Benchmark for MnPtGa (P63/mmc)

Volume
- calculated, LDA: 13.75 Å³/atom
- calculated, optB86b-vdW: 14.5 Å³/atom
- calculated, PBEsol: 14.21 Å³/atom
- calculated, SevenNet-0 (machine-learned potential): 15.1 Å³/atom
- calculated, PET-OMat-S (machine-learned potential): 15.08 Å³/atom
- lab: 15.08 Å³/atom (diffraction)

Lattice constant a
- calculated, LDA: 4.257 Å
- calculated, PBEsol: 4.295 Å
- lab: 4.328 Å (diffraction)

Lattice constant c
- calculated, PBEsol: 5.334 Å
- calculated, LDA: 5.247 Å
- lab: 5.583 Å (single crystal, 300 K, single-crystal X-ray diffraction)

Net moment
- calculated, TPSS: 1.127 μB/atom
- calculated, PBEsol: 1.128 μB/atom
- calculated, optB86b-vdW: 1.14 μB/atom
- calculated, LDA: 1.064 μB/atom
- calculated, PBE: 1.103 μB/atom
- lab: 1.1 μB (saturation moment per atom, single crystal, 2 K, SQUID-VSM magnetometry)
- lab: 1.05 μB (saturation moment per atom, Ni2In type, powder, magnetometry)